We ran GLLB-SC on monoclinic InN3ScY (C2/m, #12) (at 8 GPa) and found that its orientationally averaged effective hole mass (harmonic average) is 0.660 m₀.
We ran r2SCAN+D3(BJ) on trigonal BiGaO4 (P3121, #152) and found that its calculated Eg is 1.41 eV.
When Ni3ZnO4 (Pm-3n) is calculated with SevenNet-0 (machine-learned potential), the V/N is 10.3 A^3/atom.
When rhombohedral Cu2NiPt (R-3m, #166) is calculated with EAM (force field), the lowest zone-centre optic mode frequency (negative when imaginary) is 57.72 cm-1.
When trigonal C2NTa3V3 (P3, #143) is calculated with SevenNet-l3i5 (machine-learned potential), the c44 is 93.13 GPa, the ν (Hill average) is 0.353, the polycrystalline longitudinal sound velocity is 5.793 km s⁻¹, the transverse elastic wave velocity in the polycrystal is 2.758 km s⁻¹ and the Debye temperature from elastic constants is 399.2 K.
We ran EAM (force field) on hexagonal Mg2Ni (P6222, #180) (+1.5% biaxial strain in the (10-10) plane) and found that its V/N is 19.5 A^3/atom. Experimentally, unstrained Mg2Ni (P6222) has a volume of 17.25 Å³/atom (diffraction).
We ran PBEsol on LaRh5 (P6/mmm) (on the lattice of LaCo5) and found that its average nearest-neighbor distance is 2.494 Å and its d_avg (Rh site to first-shell neighbours) is 2.437 Å.
When tetragonal ordered Cd0.5Zn0.5S (P-4m2, #115) (on the lattice of CdZnSe2) is calculated with PET-MAD-S 1.6 (machine-learned potential), the G_Hill is 23.82 GPa, the Hill-averaged Young's modulus is 57.77 GPa, the c11 is 68.56 GPa, the c12 is 7.76 GPa, the c13 is 22.93 GPa and the c33 is 57.11 GPa.
We ran PBEsol on Ge3N4 (P31c) and found that its V/N is 12.5 A^3/atom.
We ran r2SCAN on monoclinic ordered Al0.5Sc0.25In0.25N (P2/m, #10) (+2.4% uniaxial strain along [001], other dimensions held) and found that its average nearest-neighbor distance is 2.133 Å, its shortest bond length from Al to its first coordination sphere is 2.076 Å and its distance from aluminum to the furthest atom in its first coordination sphere is 2.118 Å.
When monoclinic Cd3Se3SnTe (Pm, #6) (on the lattice of SnGe3Se3Te) is calculated with rev-vdW-DF2, the DOS within ~0.2 eV of EF is 0.114 states/eV per atom.
When trigonal Hg3S2Te (P3m1, #156) is calculated with r2SCAN, the G_Hill is 12.91 GPa, the Hill-averaged Young's modulus is 35.65 GPa, the c11 is 71.95 GPa, the c12 is 39.30 GPa, the c13 is 35.74 GPa and the c33 is 81.47 GPa.
We ran MACE-MPA-0 (machine-learned potential) on monoclinic Cd5PbS2Se4 (Cm, #8) and found that its lowest zone-centre optic mode frequency (negative when imaginary) is 10.96 cm-1.
When Li2TaNbO6 (C2) (+2% biaxial strain in the (100) plane, other dimensions held) is calculated with r2SCAN (remark: doubtful), the electron effective mass is 3.61 m₀.
When orthorhombic N5NbTi2Zr2 (Immm, #71) is calculated with LAK, the DOS within ~0.2 eV of EF is 0.402 states/eV per atom.
When β-BMn is calculated with PBE, the DOS within ~0.2 eV of EF is 0.513 states/eV per atom, the spin polarization around the Fermi energy is 28.82 % and the largest local spin magnetic moment μ_spin is 1.788 μB.
When rhombohedral Ag3Au3Sb2 (R3m, #160) is calculated with PBE+D3(BJ), the calculated Eg is 0.00 eV.
We ran PBEsol on rhombohedral BiO6Sc3 (R3, #146) (+1.5% uniaxial strain along [0001]) and found that its calculated lowest direct band-gap energy E_dir is 3.095 eV.
When CoGeH3 (Cmcm) (at 4 GPa) is calculated with r2SCAN+rVV10, the V/N is 8.0 A^3/atom.
When cubic NiSi2 (Fm-3m, #225) is calculated with MACE-MPA-0 (machine-learned potential), the bulk modulus B0 is 164 GPa.
We ran PBEsol on a sheet of Sc2PCl2I (+1.5% biaxial strain in its plane) and found that its VBM depth below vacuum is 4.79 eV.
When tetragonal O6SnSr2Zr (P4/mbm, #127) is calculated with HSE03 (remark: doubtful: it includes the strain energy of another functional's geometry), the total energy with respect to the I4/m-ordered phase is 9.448 meV/atom.
When demicheleite-(Cl) (BiClS) (Pnma, #62) (+1.5% biaxial strain in the (001) plane) is calculated with PBE0@PBE, the calculated Eg is 3.05 eV. Measurements on unstrained BiClS (SbSI type, Pnma) find a band gap of 1.89 eV.
When cubic AlBa2NbO6 (Fm-3m, #225) is calculated with MACE-MPA-0 (machine-learned potential), the G_Hill is 93.32 GPa, the Hill-averaged Young's modulus is 234.1 GPa, the ν (Hill average) is 0.254, the polycrystalline longitudinal sound velocity is 6.735 km s⁻¹, the transverse elastic wave velocity in the polycrystal is 3.867 km s⁻¹ and the Debye temperature from elastic constants is 543.1 K.
We ran LAK on rhombohedral ordered Ga0.5In0.5P0.5Sb0.5 (R3m, #160) (+1.6% uniaxial strain along [0001], other dimensions held) and found that its calculated Eg is 0.28 eV.
When monoclinic Ag2Cu3PdSn2 (Pm, #6) (-2.4% uniaxial strain along [100]) is calculated with PBE, the calculated Eg is 0.00 eV.
When trigonal CN3Nb4 (P-3m1, #164) is calculated with PBEsol, the ΔEf is -1.18 eV atom⁻¹.
When trigonal ordered In0.5Al0.5N (P3m1, #156) (+1.5% biaxial strain in the (0001) plane, other dimensions held) is calculated with PBE (remark: doubtful), the static εr is 11.8.
We ran SevenNet-0 (machine-learned potential) on orthorhombic ordered Ba0.5Sr0.5Al4 (Cmmm, #65) (+1.6% uniaxial strain along [100], other dimensions held) and found that its lowest zone-centre optic mode frequency (negative when imaginary) is 35.38 cm-1.
We ran HSE03 on ilmenite-type MnO3Sn and found that its calculated Eg is 2.12 eV.
When monoclinic Ga3N4Sb (Pm, #6) is calculated with GFN1-xTB (tight binding), the bulk modulus B0 is 107 GPa.
We ran WC on cubic GePd (P213, #198) and found that its calculated Eg is 0.00 eV.